DFT results

r²SCAN gives BaScZn (space group P4/mmm) a mean atomic volume of 29.4 Å^3/atom. rVV10 gives SnSb$_{2}$Te$_{4}$ (space group R-3m) a mean atomic volume of 34.1 Å^3/atom. Measurements on it find a volume of 31.94 Å³/atom (diffraction). PBEsol gives the hafnium copper aluminum silicide Hf$_{3}$CuAl$_{3}$Si$_{2}$ (space group P-62m) a mean atomic volume of 15.9 Å^3/atom. r2SCAN-L predicts that Sr$_{2}$Ga$_{3}$Al intermetallic (space group P-6m2) has a mean atomic volume of 25.9 Å^3/atom. r²SCAN gives TiMoAl intermetallic (space group P6$_{3}$/mmc) a mean atomic volume of 15.6 Å^3/atom. LDA predicts that Rb$_{2}$KAu$_{3}$Bi$_{2}$ intermetallic (space group R-3m) (pressurized to 2 GPa) has a mean atomic volume of 28.2 Å^3/atom. r²SCAN gives NbPd intermetallic (space group P4/nmm) a mean atomic volume of 16.5 Å^3/atom. SevenNet-0 (machine-learned potential) gives Sr$_{2}$SeTe (space group P4/nmm) a mean atomic volume of 38.8 Å^3/atom.